Calculated properties

Hg₃ZnSe₄ (mercury zinc selenide) (R3m), +1% biaxial strain in the (11-20) plane by r2SCAN meta-GGA → volume 28.0 Å³ per atom
KLi₂Ag₂NBr₂ (R-3m) by PET-OMat-S (machine-learned potential) → volume 20.8 Å³ per atom
GeSiC (Imm2) by r2SCAN+rVV10 → volume 14.2 Å³ per atom
ZnZr₃ intermetallic (P-6m2) by DFT-LDA → volume 19.9 Å³ per atom
Ba₃As₂Sb (P-62m) by r2SCAN+D3(BJ) → volume 38.2 Å³ per atom
B₃As₂Sb (Imm2) by DFT (PBEsol) → volume 15.0 Å³ per atom
HfZr₂Rh₆Ga₃ intermetallic (Immm), at 2.5 GPa by SevenNet-0 (machine-learned potential) → volume 15.7 Å³ per atom
In₃Ga₂P₅ (indium gallium phosphide) (Imm2) by DFT (PBEsol) → volume 23.1 Å³ per atom
NbFe₂ intermetallic (I4/mmm) by PET-OMat-S (machine-learned potential) → volume 13.7 Å³ per atom
KRbZnSnTe₄ (I222) by mBEEF → volume 36.7 Å³ per atom
La2PtAuZn4 (Amm2) by r2SCAN+SOC → volume 20.1 Å³ per atom
NaGaSe₂ (sodium gallium selenide) (I-42d) by r2SCAN-L → volume 26.1 Å³ per atom
InAl₂P₃ (indium aluminum phosphide) (Pmn2₁) by DFT (PBEsol) → volume 22.0 Å³ per atom
Mg₂SeTe (R-3m) by HSE06 hybrid DFT → volume 23.1 Å³ per atom
RbCu2AgTeSe (Cm) by r2SCAN meta-GGA → volume 30.9 Å³ per atom
VGe₃S₈ (Immm) by DFT (PBEsol) (remark: not the ground state; doubtful) → volume 18.9 Å³ per atom
GaAl2PAs2 (Immm) by AM05 → volume 17.5 Å³ per atom
ZnLuNO (Pmma) by DFT (PBEsol) → volume 13.2 Å³ per atom
AuCu₃ intermetallic (I4/mmm) by r2SCAN+D3(BJ) → volume 12.8 Å³ per atom [experimental value: AuCu3 (Pm-3m): volume 13.08 Å³/atom (diffraction)]
AlCu intermetallic (P6/mmm), +2.4% uniaxial strain along [1-100] by HSE06 hybrid DFT → volume 15.3 Å³ per atom [experimental value: unstrained AlCu (C2/m): volume 14.03 Å³/atom (diffraction)]
Zn₄HfSn₃O₁₂ (zinc hafnium tin oxide) (P-1) by r2SCAN meta-GGA → volume 11.1 Å³ per atom
La₂GaAl₂Ge (lanthanum gallium aluminum germanide) (P-6m2), +1% biaxial strain in the (0001) plane by mBEEF → volume 24.2 Å³ per atom
Zr₂Mo₂CN (P2/m) by DFT (PBEsol) → volume 13.9 Å³ per atom
LaScO₃ (lanthanum scandium oxide) (P-6m2) by WC → volume 18.3 Å³ per atom [experimental value: LaScO3 (Pnma): volume 13.31 Å³/atom (diffraction)]